Calculated properties

Q: What does HSE give for Sn6SiO8 (I-4m2)?
A: The calculated widest gap near the Fermi level is 2.208 eV and the calculated gap between filled and empty levels is 2.208 eV.

Task: estimate the HSE result for chalcopyrite copper indium telluride.
Answer: calculated widest gap near the Fermi level 1.049 eV and calculated gap between filled and empty levels 1.049 eV
Experiment gives it a band gap of 1.06 eV.